compound; space group; theory; result; experimental value
calomel (HgCl); -; r²SCAN+rVV10; atomic volume 27 A^3/atom; volume 27.35 Å³/atom (diffraction)
PbCuAsS3; Pmn21; PBE0; calculated minimum direct band gap 2.45 eV; band gap 1.33 eV (295 K)